Crystal  Space group  System  measured  Functional  Result
Ge1 Sb2 Se2 Te2  R-3m, #166  +3% (0001) biaxial strain  -  PET-OMat-S (machine-learned potential)  mean atomic volume 28 Å³/atom
2H-Ag  -  -  volume = 17.81 Å³/atom (diffraction)  CHGNet 0.3.0 (machine-learned potential)  mean atomic volume 18 Å³/atom
Au1 Cu1 Ni4 Sn2  R-3m, #166  -  -  PBE  mean atomic volume 14 Å³/atom
ordered Zr0.5Ti0.5Se2  P-3m1, #164  -  -  LDA  formation energy -1.2 eV/atom